orthorhombic Cr$_4$O in C222 / r²SCAN / formation energy per atom -0.64 eV atom⁻¹
rhombohedral FeF$_3$ in R32 / r²SCAN+U / formation energy per atom -2.63 eV atom⁻¹ [measured: FeF3 (R-3c): formation enthalpy = -1045 kJ/mol (298 K)]
cubic MnO in Pm$\bar{3}$n / r²SCAN+U / formation energy per atom -1.87 eV atom⁻¹ [measured: MnO (Fm-3m): formation enthalpy = -384.9 kJ/mol (298 K, nonstoichiometric compound)]
Heusler Ni$_2$MnSn / r²SCAN / formation energy per atom -0.24 eV atom⁻¹ [measured: formation enthalpy = -118.8 kJ/mol (298 K, direct reaction calorimetry)]
cubic TaW in Pm$\bar{3}$m / GGA-PBEsol / formation energy per atom -0.10 eV atom⁻¹
Mn2VAl in Fm-3m / r²SCAN / formation energy per atom -0.36 eV atom⁻¹
tetragonal BaCrS$_2$ in P4/nmm / r²SCANh / formation energy per atom -1.74 eV atom⁻¹
tetragonal ThMnGeO in P4/nmm / r²SCAN+rVV10 / formation energy per atom -1.97 eV atom⁻¹
tetragonal Mn$_2$RuTlTe in P4/nmm / r²SCAN / formation energy per atom -0.21 eV atom⁻¹
rhombohedral Y$_4$Zn$_2$As$_2$O$_5$ in R$\bar{3}$m / r²SCAN / formation energy per atom -2.69 eV atom⁻¹
tetragonal La$_2$CuNiO$_5$ in P4/mmm / r²SCAN / formation energy per atom -2.41 eV atom⁻¹
NaLiFe2O4 in I-4 / r²SCAN+U / formation energy per atom -1.83 eV atom⁻¹